Computed values

At the DFT-HSE06 level, Tl2TeBr6 (P4/mnc) (cell and ions relaxed in r2SCAN+rVV10) shows a calculated E_g (direct) of 2.84 eV. In experiments on it, the optical gap is 2.06 eV (optical).
At the MS2 level, rocksalt PbS (remark: without LO-TO splitting) shows a highest phonon wavenumber at q = 0 (without LO–TO splitting) of 63 cm-1. In experiments on PbS (Fm-3m), the highest zone-centre phonon is 65 cm⁻¹ (at 300 K).
At the DFT-HSE06 level, ZrSe3 (P21/m) (cell and ions relaxed in r2SCAN+rVV10) shows a calculated E_g (direct) of 1.38 eV.
According to PBE0, Be2(BO3)(OH) (Pbca) has a calculated E_g (direct) of 8.48 eV.
At the DFT-PBE level, natisite-type Li2TiGeO5 (remark: of the electrons alone, at long wavelengths) shows a refractive index of 1.92 and a linear birefringence of 0.109.
According to DD-r²SCANH with spin-orbit coupling, alpha-Zn3P2 (P42/nmc) (on the r2SCAN structure) has a calculated bandgap of 1.1 eV. In experiments on it, the band gap is 1.5 eV (300 K, direct).
At the optB86b-vdW level, FeSi-type MnSi shows a ΔE_f of -0.5 eV/atom. When it is measured, the formation enthalpy is -60.2 kJ/mol.
At the r²SCAN+D3 level, strontiofluorite (SrF2) shows a ν_TO(Γ) of 226 cm-1. As measured, it has a zone-centre TO phonon of 224 cm⁻¹ (fluorite, 100 K).
According to SCAN, alpha-As2Te3 (C2/m) has a B_0 of 21 GPa. In experiments on it, the bulk modulus is 24 GPa (powder, high-pressure X-ray diffraction).
According to PBE0, bowieite (Rh2S3) (using the r²SCAN-relaxed structure) has a calculated bandgap of 1.8 eV. When it is measured, the band gap is 0.8 eV (orthorhombic, thermal gap).
According to RPBE, wakefieldite (YVO4) has a calculated E_g (direct) of 2.92 eV. Experiment gives it a band gap of 3.8 eV (zircon, single crystal, optical absorption and reflectance).
According to LAK, hcp Tm (P63/mmc) (remark: 4f moments left out) has a magnetic moment of 0.7 μB/atom. Experimentally, it has a saturation moment per atom of 7.14 μB.